First-principles data

InCuAgAu (112̄0) in P3m1, no. 156 (film thickness 4.5 Å) was studied in SevenNet-0 (machine-learned potential), where its surface energy equals 0.65 J/m².
NaCsPH (112̄0) in P3m1, no. 156 (film thickness 5.1 Å) was studied in rMS-RPBEl (remark: doubtful: it includes the strain energy of another functional's geometry), where its surface energy equals 0.21 J/m².
Within r2SCAN meta-GGA, PdMgSrBa (112̄0) in R3m, no. 160 (film thickness 11.4 Å) is found to have a surface energy of 0.44 J/m².
Within r2SCAN+rVV10, the (110) surface of V2Al3 in P4132 (9.4 Å film) is found to have a density of states within about 0.2 eV of the Fermi level of 0.679 states/eV per atom.
Within HSE06 hybrid DFT, a neutral N vacancy (site 1 of 4) in Ga3AlN4 in Fmm2 (32-atom cell) is found to have a calculated widest gap near the Fermi level of 2.141 eV, a calculated gap between filled and empty levels of 0.703 eV, a net spin moment of the cell of 1 μB and a largest spin moment on one atom of 0.095 μB. As measured, Al0.25Ga0.75N (alloy) has an optical gap of 4.2 eV (film, nanostructure, 10 K, approximate absorption edge, waveguide layer in GaN quantum dot heterostructure, photoluminescence excitation).
Within HSE06 hybrid DFT, a neutral Pt vacancy (site 2 of 3) in Ca2Pt4Ga3Al in P-4m2 (30-atom cell) is found to have a density of states within about 0.4 eV of the Fermi level of 0.373 states/eV per atom.
Within r2SCAN meta-GGA, Zn₂MgSrF₈ in Cmmm, no. 65 is found to have a calculated band gap of 5.53 eV.
Within r2SCAN meta-GGA, a Bᵢ⁰ center in Ni₂IrHf₅ in Fmmm, no. 69 (32-atom supercell) is found to have a density of states within about 0.4 eV of the Fermi level of 0.827 states/eV per atom.
Within rev-vdW-DF2, Sn₆Te₇S₂ in P1, no. 1 is found to have a formation energy of -0.26 eV per atom.
CoVSi in Pnma, no. 62 was studied in BLYP, where its density of states within about 0.4 eV of the Fermi level equals 0.739 states/eV per atom.
Within r2SCAN meta-GGA, Mo₃Ti₄ (010) in Cm, no. 8 (film thickness 4.7 Å) is found to have a work function of 3.48 eV.
Within DFT-LDA, KO₃Br in R3m, no. 160 is found to have a volume of 15.2 Å³ per atom. Experiment gives it a volume of 16.95 Å³/atom (diffraction).
A (001) slab of roterbärite (BiPdCuSe₃) (film thickness 13.3 Å) was studied in HSE06 hybrid DFT, where its surface energy equals 0.17 J/m².
AlScGe in C2/m, no. 12 was studied in GGA-PBEsol, where its volume equals 17.7 Å³ per atom.
BeRbF₃ in P2₁2₁2₁, no. 19 was studied in SevenNet-0 (machine-learned potential) (remark: without LO-TO splitting), where its highest zone-center phonon frequency equals 898 cm⁻¹.
Within r2SCAN meta-GGA, the (10-10) surface of Au2Cu3In in P-62m (17.0 Å film) (remark: doubtful: the cells may differ in a second way, such as a distortion that only some of them made, so their differences needn't come from the stated change) is found to have a density of states within about 0.2 eV of the Fermi level of 0.273 states/eV per atom.
Within DFT-LDA, MnV₅Si₂ in P4̄m2, no. 115 (remark: doubtful: the average over energy may be far from the value at the Fermi level itself, and can even change the other way) is found to have a density of states within about 0.4 eV of the Fermi level of 0.894 states/eV per atom.
Al₂GaC (101̄0) in P6₃/mmc, no. 194 (film thickness 13.2 Å) was studied in MACE-MPA-0 (machine-learned potential), where its surface energy equals 1.15 J/m².
Within DFT-LDA, Cu8GaSiGe in Imm2 is found to have a density of states within about 0.4 eV of the Fermi level of 0.267 states/eV per atom.
Mo₂VNb in Fm3̄m, no. 225 was studied in GGA-PBEsol, where its bulk modulus equals 235 GPa.
Within r2SCAN meta-GGA, the (010) surface of Ca2Pt2GaSn3 in Cm (6.6 Å film) is found to have a density of states within about 0.2 eV of the Fermi level of 0.463 states/eV per atom.
Within GGA-PBEsol, a v_Cl⁰ center (2-fold site) in MnNaK₂Cl₆ in I4/m, no. 87 (30-atom supercell) is found to have a net spin moment of the cell of 13 μB and a largest spin moment on one atom of 3.984 μB.
Within optB86b-vdW, Ag₂Ti (101̄1) in P6/mmm, no. 191 (film thickness 11.1 Å) (remark: doubtful: it includes the strain energy of another functional's geometry) is found to have a surface energy of 1.48 J/m².
Ga₂Ru in Fddd, no. 70 was studied in HSE06 hybrid DFT, where its volume equals 14.0 Å³ per atom.
Within r2SCAN meta-GGA, a Va_O⁰ center (2-fold site) in VCsS₂O₈ in P3̄, no. 147 (36-atom supercell) is found to have a net spin moment of the cell of 6 μB and a largest spin moment on one atom of 1.872 μB.
TlSm (110) in Pm3̄m, no. 221 (film thickness 5.5 Å) was studied in GGA-PBEsol, where its density of states within about 0.2 eV of the Fermi level equals 5.676 states/eV per atom, its spin polarisation near the Fermi level equals 88.49 % and its largest spin moment on one atom equals 5.821 μB.
GeSi7 in P1 was studied in M11, where its calculated widest gap near the Fermi level equals 5.460 eV and its calculated gap between filled and empty levels equals 5.460 eV.
The (001) surface of AuSnSb in P213 (13.3 Å film) was studied in TM (remark: doubtful: it includes the strain energy of another functional's geometry), where its surface energy equals 0.54 J/m².
Within BEEF-vdW, rhombohedral BiAlO3 in R3c is found to have a calculated widest gap near the Fermi level of 3.203 eV and a calculated gap between filled and empty levels of 3.203 eV.
half-Heusler RhThSb (110) (film thickness 9.4 Å) was studied in GGA-PBEsol, where its electron affinity equals 3.31 eV.
Within GGA-PBEsol, a Br_B center in CrB-type NiB (1 of 12 replaced) is found to have a substitution energy of 6.39 eV.
The (100) surface of Sc2ZrIn in I4/mmm (6.6 Å film) was studied in r2SCAN meta-GGA, where its surface energy equals 1.44 J/m².